Calculations on monoclinic C11H21NO4 (P2_1, no. 4) with r²SCAN+rVV10 yield a mean Bader basin volume (C) of 7.4 Å³, a mean Bader basin volume (H) of 6.0 Å³, a mean Bader basin volume (O) of 15.6 Å³ and a mean Bader basin volume (N) of 10.6 Å³.
Calculations on Gd2Pd2Pb (P4/mbm) with r2SCAN meta-GGA (remark: metallic, and in good metals electrons carry most of the heat) yield a bulk over shear modulus of 2.71, a longitudinal sound speed of 3.50 km/s, a transverse sound speed of 1.74 km/s, a mean sound speed of 1.96 km/s, a Debye temperature of 205 K and a minimum lattice thermal conductivity of 0.48 W/(m K).
Experiment gives NdTe2 (P4/nmm) a band gap of 0.48 eV. With HSE06 hybrid DFT, we obtain for NdTe2 (P4/nmm) (remark: 4f levels left out) a computed band gap of 0.0 eV.
Calculations on orthorhombic Y2ScPtAu2In3 (Amm2, no. 38) with r2SCAN meta-GGA yield a unscreened plasma energy of free electrons of 3.60 eV, a least unscreened plasma energy over polarisations of 2.38 eV, a lowest plasmon of 12.68 eV, a sunlight absorbed by an opaque piece of 46 %, a daylight through a 10 nm film of 23 % and a width of hyperbolic range of 0.24 eV.
With r2SCAN meta-GGA, we obtain for MgHf4InN2 (P-6m2) an absorption of a small sphere in water (400 to 700 nm) of 16 μm²/μm³ and an absorption of a small sphere in water (700 to 1350 nm) of 5.8 μm²/μm³.
With r²SCAN+U, we obtain for monoclinic Ag2PdCr2O6 (C2/m, no. 12) a formation energy of -1.3 eV/atom.
In the lab, BiCuW2O8 (P-1) shows a smallest direct gap of 1.95 eV (triclinic, powder, UV-vis absorption) and a smallest direct gap of 1.97 eV (triclinic, powder, steady-state photoluminescence). With HSE06 hybrid DFT, we obtain for triclinic BiCuW2O8 (P-1, no. 2) a computed least direct gap of 2.44 eV, a computed band gap with spin-orbit coupling of 1.80 eV and a computed least direct gap with spin-orbit coupling of 1.80 eV.
With r2SCAN meta-GGA, we obtain for tetragonal SrRuSn4 (I4/mcm, no. 140) a states at Fermi level with spin-orbit coupling of 0.33 per eV per atom.
With r²SCAN+U, we obtain for rhombohedral Fe2(CO3)3 (R3, no. 146) a mean Bader charge (Fe) of 2.00 e, a mean Bader charge (C) of 2.40 e and a mean Bader charge (O) of -1.24 e.
Calculations on orthorhombic Rb2AgH3 (Fmmm, no. 69) with r²SCAN+rVV10 yield a mean Bader charge (Rb) of 0.80 e, a mean Bader charge (Ag) of -0.03 e and a mean Bader charge (H) of -0.52 e.
With r²SCAN shifted to the HSE06 gap, we obtain for monoclinic Li2Cu2PoO6 (C2/m, no. 12) a refractive index at long wavelengths of 2.15, an electronic permittivity of 4.63, a refractive index at 589 nm of 2.32, a birefringence at long wavelengths of 0.386, a birefringence at 589 nm of 0.507 and an onset of direct absorption at 1 per μm of 2.42 eV.
With HSE06 hybrid DFT, we obtain for alpha-K2AgF4 a sizes of the largest moments within atomic spheres (Ag) of 0.63 μB and a sizes of the largest moments within atomic spheres (F) of 0.12 μB.